Computed values

MoCu (Pnma)
functional: vdW-DF3-opt1
volume: 13.5 Å³ per atom

calcium fluoride (CaF₂) (P6₃/mmc)
functional: SevenNet-0 (machine-learned potential)
volume: 12.7 Å³ per atom
lab value: CaF2 (Fm-3m): volume = 13.50 Å³/atom (100 K, diffraction)

SrMoS4 (I41/amd)
functional: optB88-vdW
volume: 28.4 Å³ per atom

Al4 Ge2 Ni1 Y2 (I4/mmm)
functional: PET-OMat-S (machine-learned potential)
volume: 18.6 Å³ per atom

Pb3 Se1 Si1 (Imma)
functional: vdW-DF-C09
volume: 30.4 Å³ per atom

N9 O1 Si5 Y3 (Pbcm)
functional: DFT-r2SCAN
volume: 11.9 Å³ per atom
lab value: volume = 11.82 Å³/atom (150 K, diffraction)

C₂₆H₂₈N₄O₂ (P2₁/c)
functional: r2SCAN+D3(BJ)
volume: 8.8 Å³ per atom
lab value: volume = 9.32 Å³/atom (243 K, diffraction)

Al1 Ca1 Pt2 Sn1 (P4/nmm), under uniaxial strain of +2% in the [110] direction
functional: CHGNet 0.3.0 (machine-learned potential)
volume: 20.7 Å³ per atom

P1 Sn1 Te3 (P2₁/m)
functional: PET-OMAD-S (machine-learned potential)
volume: 28.8 Å³ per atom

ordered SnTe₀.₂Se₀.₈ (C2/m), under an applied pressure of 3 GPa
functional: PET-OMAD-S (machine-learned potential)
volume: 25.8 Å³ per atom

C₂H₁₂B₂N₂ (P2₁/c)
functional: rVV10
volume: 7.2 Å³ per atom
lab value: volume = 7.55 Å³/atom (100 K, diffraction)

Ca1 Ge2 Rh3 (P6/mmm), under uniaxial strain of -2% in the [0001] direction
functional: DFT-PBEsol
volume: 16.7 Å³ per atom

silicon monoselenide (SiSe) (P6₃mc)
functional: r2SCAN+rVV10
volume: 26.1 Å³ per atom

LuNi2 Laves phase (Fd-3m)
functional: DFT-r2SCAN
volume: 14.4 Å³ per atom
lab value: volume = 14.81 Å³/atom (diffraction)

Fe1 Sb1 Ta1 (P6₃mc)
functional: DFT-r2SCAN
volume: 16.9 Å³ per atom

Pt3 Ta1 (Pm3̄m), +1% biaxial strain parallel to (110)
functional: DFT-PBEsol
volume: 15.6 Å³ per atom
lab value: unstrained Pt3 Ta1 (Pmmn): volume = 15.39 Å³/atom (diffraction)

ordered ScTe₀.₇₅Se₀.₂₅ (Cmmm), under uniaxial strain of -1.2% in the [100] direction
functional: PET-MAD-S 1.6 (machine-learned potential)
volume: 24.0 Å³ per atom

Ge3 Se8 Sr2 (C2/m), under an applied pressure of 1 GPa
functional: DFT-r2SCAN
volume: 26.5 Å³ per atom

zinc sulfide (ZnS) (P3m1), under an applied pressure of 6 GPa
functional: DFT-HSE06
volume: 18.6 Å³ per atom
lab value: ZnS (10-layer polytype, P63mc) at ambient pressure: volume = 19.76 Å³/atom (diffraction)

Cu3 Ge4 O12 Sr1 (Im3̄)
functional: vdW-DF2
volume: 10.7 Å³ per atom

PtP (R-3m), -1.5% biaxial strain in the (0001) plane
functional: DFT-PBEsol
volume: 16.0 Å³ per atom

C₂₂H₁₂O₄ (P1̄)
functional: r2SCAN+rVV10
volume: 9.6 Å³ per atom

Bi1 Sb1 Se3 (Cm)
functional: DFT-r2SCAN
volume: 31.0 Å³ per atom

alpha-CTa2 (P-3m1)
functional: DFT-r2SCAN
volume: 13.8 Å³ per atom
lab value: volume = 13.77 Å³/atom (293 K, diffraction)